tetragonal YPd₃Au₄ (#139), (100) face, 4.1-Å-thick slab / HSE12 / calculated electronic band gap 0.0 eV
orthorhombic CuFeCoSnGe (#51) / GGA-PBEsol / calculated electronic band gap 0.0 eV
Sc3NiAl3Si2, (10-10) film, about 11 Å thick (on the ordered crystal's own axes) / mBEEF / calculated electronic band gap 0.0 eV
triclinic ZnBi₂F₁₂ (#2) / BEEF-vdW / calculated electronic band gap 2.4 eV
tetragonal yttrium niobate, (101) face, 9.3-Å-thick slab / HSE (remark: doubtful: the cells may differ in a second way, such as a distortion that only some of them made, so their differences needn't come from the stated change) / calculated electronic band gap 5.3 eV; vs experiment: bulk YNbO4 (C2/c): optical gap = 4.3 eV (luminescence excitation spectrum)
orthorhombic Mg₄Sn₃ (#71), (100) face, 4.9-Å-thick slab / HSE / calculated electronic band gap 0.0 eV
rhombohedral NiGeO₃ (#148), (112̄0) face, 7.4-Å-thick slab / HSE03 / calculated electronic band gap 3.3 eV
hexagonal Nb₄B₂SnGe (#187), (112̄0) face, 6.5-Å-thick slab / HSE / calculated electronic band gap 0.0 eV
tetragonal Na₄UO₅ (#87), (001) face, 6.9-Å-thick slab / r²SCAN / calculated electronic band gap 2.0 eV
FrCuO (Cmcm), (100) surface, 15.2 Å film / HSE / calculated electronic band gap 1.6 eV
beta-platinum dioxide (#58), (001) face, 6.3-Å-thick slab / r²SCAN / calculated electronic band gap 0.0 eV; vs experiment: PtO2 (P-3m1): band gap = 1.3 eV (film, optical)
tetragonal AgSn₄ (#125) / HSE / calculated electronic band gap 0.0 eV
Cd3HgSe4 (Amm2) / PBEsol+D3 (remark: doubtful: the gap is so narrow that the bands may be crossed or inverted) / calculated electronic band gap 0.0 eV
orthorhombic Au₂Al (#62), (100) face, 6.8-Å-thick slab / HSE / calculated electronic band gap 0.0 eV; vs experiment: bulk Au2Al (phase not stated): band gap = 0 eV (metallic, no gap)
IrCu3 (P4/nmm), (100) surface, 5.4 Å film / GGA-PBEsol / calculated electronic band gap 0.0 eV
B-Ta2O5 (C2/c) / HSEsol / calculated electronic band gap 4.5 eV; vs experiment: Ta2O5 (phase not stated): band gap = 4.2 eV (300 K)
monoclinic Ba₃STeSe (#10) / GGA-PBEsol / calculated electronic band gap 1.5 eV
tetragonal Hf₃MnIr₂ (#123), (110) face, 9.2-Å-thick slab / HSE03 / calculated electronic band gap 0.0 eV
tetragonal Mg₆AgAl (#139), (100) face, 6.7-Å-thick slab / GGA-PBEsol / calculated electronic band gap 0.0 eV
tetragonal RhCu₂Al₃ (#123) / HSE / calculated electronic band gap 0.0 eV
tetragonal MoCo₃Ni₄ (#139) / HSE / calculated electronic band gap 0.0 eV
rhombohedral ordered In₀.₅Ga₀.₅F₃ (#148), (112̄0) face, 10.3-Å-thick slab / HSE / calculated electronic band gap 5.6 eV
monoclinic InAlBSb₃ (#8) / r²SCAN (remark: doubtful: the gap is so narrow that the bands may be crossed or inverted) / calculated electronic band gap 0.0 eV
monoclinic IrSb₂ (#14), (001) face, 12.2-Å-thick slab / HSE / calculated electronic band gap 0.0 eV; vs experiment: bulk IrSb2 (P21/c): band gap = 0.98 eV (polycrystal, from high-temperature transport measurements)
LaCoGe2 (Cmcm), (001) surface, 12.6 Å film / HISS / calculated electronic band gap 0.0 eV
Cd2SSe (Pmmn), (100) surface, 3.9 Å film / GGA-PBEsol / calculated electronic band gap 1.0 eV
Y2NiAs2 (P63/mmc), (11-20) surface, 4.0 Å film / HSE / calculated electronic band gap 1.2 eV
orthorhombic ordered In₀.₅Ga₀.₅N (#26) / HSE12 / calculated electronic band gap 2.0 eV; vs experiment: In0.5Ga0.5N (alloy, wurtzite, P63mc): band gap = 1.75 eV (film, 295 K, optical absorption)
rhombohedral ordered Hg₀.₅Zn₀.₅O (#166), (101̄0) face, 3.7-Å-thick slab / DFT-LDA / calculated electronic band gap 0.0 eV
monoclinic MgCdZn₄O₆ (#12), (100) face, 6.5-Å-thick slab / HSE / calculated electronic band gap 2.2 eV
tetragonal ordered Ba₀.₅Ca₀.₅O (#123) / DD-r²SCANH / calculated electronic band gap 4.6 eV
orthorhombic V₁₁Ru (#71), (001) face, 18.7-Å-thick slab / GGA-PBEsol / calculated electronic band gap 0.0 eV